Simulation summary

## tetragonal GeO2, -3.6% uniaxial strain along [001], other dimensions held
rigid-ion Morse (force field) results
remark: without LO-TO splitting
top zone-centre optical mode: 1017 1/cm
experimental value: unstrained GeO2 (rutile, P42/mnm): highest zone-centre phonon = 870 cm⁻¹ (B2g Raman)

## Cs2AgCrCl6 (P-3m1)
DFT-PBE results
remark: without LO-TO splitting
top zone-centre optical mode: 293 1/cm

## Ga2S3 (R-3c)
CHGNet 0.3.0 (machine-learned potential) results
remark: without LO-TO splitting
top zone-centre optical mode: 297 1/cm
experimental value: Ga2S3 (Cc): highest zone-centre phonon = 411 cm⁻¹ (powder, infrared spectroscopy)

## Sb2S3 (C2/m), +3% biaxial strain in the (001) plane
r2SCAN+D3(BJ) results
remark: without LO-TO splitting
top zone-centre optical mode: 339 1/cm

## LaYLu2O6 (Pm)
SevenNet-l3i5 (machine-learned potential) results
remark: without LO-TO splitting
top zone-centre optical mode: 590 1/cm

## CuAu-ordered InGaSb2, +3.6% shear strain between [100] and [001]
DFT-r2SCAN results
remark: without LO-TO splitting
top zone-centre optical mode: 206 1/cm

## CdZnSeTe (Pmm2)
Stillinger-Weber (force field) results
remark: without LO-TO splitting
top zone-centre optical mode: 302 1/cm

## CuGaCl4 (C2/m)
MACE-MPA-0+D3(BJ) (machine-learned potential) results
remark: without LO-TO splitting
top zone-centre optical mode: 275 1/cm